DFT results

We ran HSE06@PBE on KLaC2O6 (Cm) (remark: doubtful) and found that its calculated band gap is 7.57 eV.

When PbZr2O3 (P-6m2) is calculated with LDA, the E_form is -2.44 eV atom⁻¹.

We ran PBE+rVV10L on NbNaSeS (P-6m2) (-2.25% uniaxial strain along [0001]) and found that its electron effective mass m* is 0.56 m_e.

When GaCsS2-mC16 (C2/c) (-1% uniaxial strain along [010]) is calculated with GGA-PBE, the lattice parameter a is 7.774 angstrom, the lattice parameter b is 12.27 angstrom, the cell length c is 6.012 angstrom, the calculated density is 3.357 g cm⁻³, the average nearest-neighbour interatomic distance is 2.668 angstrom and the minimum distance from S to its nearest neighbors is 2.325 angstrom. Measurements on GaCsS2 (C2/c) find a = 10.622, b = 10.616, c = 16.17 Å (powder, X-ray diffraction, on the paper's own axes).

We ran GGA-PBEsol on TiTa2ZrSi4 (Pmmm) (at 4.5 GPa) and found that its DOS within ~0.2 eV of EF is 0.475 states/eV per atom.

We ran r²SCAN on SMoO6 (P4/mbm) and found that its calculated density is 4.342 g cm⁻³, its average nearest-neighbour interatomic distance is 1.743 angstrom, its lattice parameter a is 4.957 angstrom, its cell length c is 6.974 angstrom and its mean S-site bond distance (CN = 6) is 1.735 angstrom.

We ran r²SCAN on NiRu (R-3m) (+3% biaxial strain in the (0001) plane) and found that its lattice strain perpendicular to the (0001) planes is -1.809 %.

When tetragonal GeO2 is calculated with GW (G0W0 from PBE), the calculated minimum direct band gap is 2.743 eV. Experimentally, GeO2 (P42/mnm) has an optical gap of 5.35 eV (rutile, direct-allowed transition).

We ran LDA on Al4GaP5 (Imm2) and found that its E_form is -0.57 eV atom⁻¹.

We ran PW91 on InTe2 (P-3m1) (+1% biaxial strain in the (001) plane) and found that its atomic volume is 31.8 Å3/atom.

We ran HSE06 on an atomically thin sheet of MoWO6 (+3% biaxial strain in its plane) and found that its calculated minimum direct band gap is 1.602 eV.

When WCoIr (Imma) is calculated with vdW-DF-cx, the DOS within ~0.2 eV of EF is 1.366 states/eV per atom.

We ran PBE0@PBE on MgSiO3 (C2/m) and found that its calculated minimum direct band gap is 7.329 eV. Experiment gives MgSiO3 (enstatite, Pbca) a band gap of 8.8 eV (300 K, normal-incidence specular reflectance).

When Nb2ZrHfO8 (Pm) is calculated with MACE-MPA-0 (machine-learned potential), the incompressibility is 150 GPa.

When PbInAsI2 (P-6m2) is calculated with r²SCAN+rVV10, the E_form is -0.46 eV atom⁻¹.

We ran rigid-ion Morse (force field) on AlCuO2 (R3m) and found that its C44 is 36.80 GPa, its Hill-averaged Poisson ratio is 0.396, its longitudinal sound velocity vl (polycrystalline) is 6.993 km/s, its speed of sound (shear waves, polycrystal) is 2.902 km/s and its Debye temperature from elastic wave velocities is 464.0 K.

We ran GGA-PBE on GaNaK2P2 (Ibam) (+1.5% uniaxial strain along [010]) and found that its atomic volume is 26.2 Å3/atom. In experiments on unstrained GaNaK2P2 (Ibam), the volume is 25.56 Å³/atom (diffraction).

We ran GGA-PBE on B2NP (P3m1) and found that its incompressibility is 214 GPa.

When Ni6BSi2 (P-62m) is calculated with GGA-PBEsol, the lattice parameter a is 6.079 angstrom, the cell length c is 2.813 angstrom, the calculated density is 7.730 g cm⁻³, the average nearest-neighbour interatomic distance is 2.214 angstrom, the minimum distance from Si to its nearest neighbors is 2.340 angstrom and the largest Si–ligand distance in the first coordination shell is 2.349 angstrom. Measurements on it find a = 6.105, c = 2.895 Å (diffraction).

We ran PBE+U on Rb3K3Cu2O2 (P-4m2) and found that its calculated minimum direct band gap is 0.291 eV.

When Zn2CdMg3S6 (Pm) is calculated with r²SCAN, the calculated density is 3.198 g cm⁻³, the average nearest-neighbour interatomic distance is 2.395 angstrom, the lattice parameter a is 6.849 angstrom, the lattice parameter b is 3.960 angstrom, the cell length c is 9.736 angstrom and the β (conventional cell) is 90.06 degrees.

We ran GGA-PBEsol on Hf2Zr2WC5 (R-3m) (+1% biaxial strain in the (0001) plane, other dimensions held) and found that its average nearest-neighbour interatomic distance is 2.284 angstrom, its minimum distance from Zr to its nearest neighbors is 2.326 angstrom and its largest Zr–ligand distance in the first coordination shell is 2.338 angstrom.

When Al4NiPt3 (R3) (+3% uniaxial strain along [11-20]) is calculated with PET-OMat-S (machine-learned potential), the atomic volume is 14.4 Å3/atom.

We ran GGA-PBEsol on AlYO3 (Imma) and found that its incompressibility is 200 GPa. In the lab, AlYO3 (Pnma) shows a bulk modulus of 192 GPa (isothermal equation of state from diffraction to 8.8 GPa).